Simulation summary

In2O3 [C2/m] by PET-OMat-S+D3(BJ) (machine-learned potential) → volume 12.5 A^3/atom; vs lab value: In2O3 (R-3c): volume 12.61 Å³/atom (diffraction)
SbN9 [R-3], external pressure of 2 GPa by PET-OMAD-S+D3(BJ) (machine-learned potential) → volume 12.2 A^3/atom
KZnP [P-6m2] by r²SCAN+D3(BJ)+SOC → volume 23.7 A^3/atom; vs lab value: KZnP (P63/mmc): volume 24.48 Å³/atom (diffraction)
BaSrY2O5 [P1] by PBEsol → volume 16.4 A^3/atom
NaLi5S6 [R32] by r2SCAN → volume 17.9 A^3/atom
rock-salt RbF [Fm-3m] by AM05 → volume 23.1 A^3/atom; vs lab value: volume 22.43 Å³/atom (diffraction)
C14H12O8S4 [P-1], -0.5% [001] uniaxial strain by r²SCAN+D3(BJ) → volume 11.0 A^3/atom; vs lab value: unstrained C14H12O8S4 (P-1): volume 11.43 Å³/atom (100 K, diffraction)
Lu6Se5 [C2/m], biaxially strained by -0.8% in the (001) plane by PBEsol → volume 22.3 A^3/atom
Ca3SiO [Imma], +0.5% [010] uniaxial strain by PET-OMat-S (machine-learned potential) → volume 21.2 A^3/atom; vs lab value: unstrained Ca3SiO (Pnma): volume 20.98 Å³/atom (diffraction)
NiAu2 [C2/m], external pressure of 16 GPa by PBEsol → volume 13.8 A^3/atom
C3H12GaN [R3m], external pressure of 8 GPa by vdW-DF3-opt1 → volume 6.7 A^3/atom; vs lab value: C3H12GaN (R3m) at ambient pressure: volume 9.78 Å³/atom (150 K, diffraction)
VWGe4 [C2/m], biaxially strained by -0.8% in the (100) plane by PET-MAD-S 1.6 (machine-learned potential) → volume 14.5 A^3/atom
ZrTiGe2O8 [I-4], +1.2% biaxial strain in the (001) plane by rigid-ion Morse (force field) → volume 10.9 A^3/atom
Tl3AsS3 [R3m], biaxially strained by +0.8% in the (0001) plane by SevenNet-0 (machine-learned potential) (remark: doubtful: it relaxed to a cell whose proportions differ from the given one's by over 8%) → volume 29.6 A^3/atom; vs lab value: unstrained Tl3AsS3 (R3m): volume 26.41 Å³/atom (diffraction)
BaSr2S3 [Immm] by PBEsol+SOC → volume 28.3 A^3/atom
Fe2Ni [Immm], biaxially strained by -1% in the (010) plane by MACE-MPA-0 (machine-learned potential) → volume 11.4 A^3/atom
RuNi5Cu2 [P-6m2], external pressure of 2.5 GPa by SOGGA → volume 10.9 A^3/atom
TiRh4ZnCdAl [P4mm], +1% uniaxial strain along [001] by r2SCAN → volume 14.4 A^3/atom
EuFCl [P4/nmm], +1% [001] uniaxial strain by MACE-MPA-0 (machine-learned potential) → volume 19.1 A^3/atom
GdAu6Si2 [P4/mmm] by SCAN+rVV10 (remark: doubtful: it relaxed to a cell whose proportions differ from the given one's by over 8%) → volume 17.6 A^3/atom
SrTa2O6 [P4/mmm], biaxially strained by +2% in the (001) plane by PBEsol → volume 14.1 A^3/atom; vs lab value: unstrained SrTa2O6 (Pnma): volume 13.12 Å³/atom (diffraction)
MgTe [F-43m] by r2SCAN → volume 33.7 A^3/atom; vs lab value: MgTe (P63mc): volume 33.00 Å³/atom (diffraction)
Ru3Ag2Co7 [P3m1] by PBEsol → volume 12.3 A^3/atom
InS [Pnnm] by r2SCAN → volume 24.8 A^3/atom; vs lab value: volume 23.29 Å³/atom (diffraction)